In experiments on Li3Sb (Fm-3m), a = 6.559 Å (β, cubic) and the density is 3.34 g/cm³ (β, X-ray density). DFT-r2SCAN gives Li3Sb in Fm-3m, #225 a lattice parameter a of 6.532 angstrom, a volumetric mass density of 3.398 g/cm^3, a mean nearest-neighbor separation of 2.828 angstrom, a shortest center-to-vertex distance in the Li coordination polyhedron of 2.828 angstrom and a longest Li–X distance (X = first-shell neighbor) of 2.828 angstrom. In the lab, CdTe (cubic, F-43m) at ambient pressure shows a = 6.481 Å. In the lab, CdTe (zincblende, F-43m) at ambient pressure shows a density of 5.87 g/cm³. DFT-PBEsol gives zinc-blende CdTe in F-43m (at 4 GPa) a lattice parameter a of 6.303 angstrom, a volumetric mass density of 6.367 g/cm^3, a mean nearest-neighbor separation of 2.729 angstrom, a shortest center-to-vertex distance in the Cd coordination polyhedron of 2.729 angstrom, a longest Cd–X distance (X = first-shell neighbor) of 2.729 angstrom and a volume change of -7.547 %. DFT-PBEsol predicts that As2BGa in P-4m2, #115 (+1% isotropic strain within the (001) plane) has a lattice parameter a of 3.692 angstrom, a length of lattice vector c of 5.346 angstrom, a volumetric mass density of 5.250 g/cm^3, a mean nearest-neighbor separation of 2.224 angstrom, a shortest center-to-vertex distance in the B coordination polyhedron of 2.164 angstrom and a longest B–X distance (X = first-shell neighbor) of 2.164 angstrom. Experiment gives unstrained Na3Sb (hexagonal, P63/mmc) a density of 2.67 g/cm³ (calculated density). Experiment gives unstrained Na3Sb (α, hexagonal, P63/mmc) a = 5.36, c = 9.5 Å. DFT-r2SCAN gives Na3As-type Na3Sb (+2% isotropic strain within the (0001) plane) a lattice parameter a of 5.426 angstrom, a length of lattice vector c of 9.449 angstrom, a volumetric mass density of 2.629 g/cm^3, a mean nearest-neighbor separation of 3.138 angstrom, a shortest center-to-vertex distance in the Sb coordination polyhedron of 3.133 angstrom and a longest Sb–X distance (X = first-shell neighbor) of 3.509 angstrom. DFT-PBEsol gives AgAuIn in F-43m, #216 a lattice parameter a of 6.370 angstrom, a volumetric mass density of 10.79 g/cm^3 and a mean nearest-neighbor separation of 2.758 angstrom. Experiment gives Na (Im-3m) at ambient pressure a density of 966 kg/m³. Experiment gives Na (bcc, Im-3m) at ambient pressure a = 4.29 Å (298 K). DFT-PBEsol predicts that bcc Na (at a pressure of 6 GPa) has a lattice parameter a of 3.680 angstrom, a volumetric mass density of 1.532 g/cm^3, a mean nearest-neighbor separation of 3.187 angstrom, a shortest center-to-vertex distance in the Na coordination polyhedron of 3.187 angstrom, a longest Na–X distance (X = first-shell neighbor) of 3.187 angstrom and a volume change of -31.58 %. In the lab, unstrained MgB2 (AlB2 type, P6/mmm) shows a density of 2.633 g/cm³ (powder, calculated from lattice constants, X-ray). In the lab, unstrained MgB2 (P6/mmm) shows a = 3.086, c = 3.524 Å (powder, 298 K, X-ray diffraction). DFT-PBEsol predicts that AlB2-type MgB2 in P6/mmm (-0.8% uniaxial strain along [0001]) has a lattice parameter a of 3.067 angstrom, a length of lattice vector c of 3.464 angstrom, a volumetric mass density of 2.703 g/cm^3, a mean nearest-neighbor separation of 2.006 angstrom, a shortest center-to-vertex distance in the Mg coordination polyhedron of 2.477 angstrom and a longest Mg–X distance (X = first-shell neighbor) of 2.477 angstrom. Experimentally, PbSe (Fm-3m) has a = 6.152 Å (rock-salt) and a density of 8.274 g/cm³ (NaCl type, 300 K). DFT-r2SCAN predicts that rock salt PbSe in Fm-3m, #225 has a lattice parameter a of 6.179 angstrom, a volumetric mass density of 8.057 g/cm^3, a mean nearest-neighbor separation of 3.089 angstrom and an average distance from Pb to its 6 nearest neighbors of 3.089 angstrom. Measurements on AuGeSc (P63mc) find a = 4.308, c = 6.846 Å (diffraction). DFT-PBEsol predicts that AuGeSc in P6_3mc, #186 has a lattice parameter a of 4.310 angstrom, a length of lattice vector c of 6.785 angstrom, a volumetric mass density of 9.568 g/cm^3, a mean nearest-neighbor separation of 2.659 angstrom, a shortest center-to-vertex distance in the Sc coordination polyhedron of 2.826 angstrom and a longest Sc–X distance (X = first-shell neighbor) of 3.393 angstrom. DFT-r2SCAN gives ordered Si0.5Ge0.5 in Pmma, #51 a lattice parameter a of 3.921 angstrom, a unit-cell edge length b of 3.926 angstrom, a length of lattice vector c of 5.544 angstrom, a volumetric mass density of 3.920 g/cm^3, a mean nearest-neighbor separation of 2.385 angstrom and a shortest center-to-vertex distance in the Si coordination polyhedron of 2.368 angstrom. In the lab, YB6 (CaB6 type, Pm-3m) at ambient pressure shows a = 4.103 Å. In the lab, YB6 (Pm-3m) at ambient pressure shows a density of 3.72 g/cm³ (288 K). DFT-PBEsol predicts that YB6 in Pm-3m (at 7.5 GPa) has a lattice parameter a of 4.022 angstrom, a volumetric mass density of 3.923 g/cm^3, a mean nearest-neighbor separation of 1.790 angstrom, a shortest center-to-vertex distance in the Y coordination polyhedron of 2.954 angstrom, a longest Y–X distance (X = first-shell neighbor) of 2.954 angstrom and a volume change of -3.868 %. DFT-PBEsol gives BeS2Zn in P-4m2, #115 (ε_[001] = -3.6%, uniaxial) a lattice parameter a of 3.632 angstrom, a length of lattice vector c of 4.966 angstrom, a volumetric mass density of 3.511 g/cm^3, a mean nearest-neighbor separation of 2.163 angstrom, a shortest center-to-vertex distance in the Zn coordination polyhedron of 2.283 angstrom and a longest Zn–X distance (X = first-shell neighbor) of 2.283 angstrom.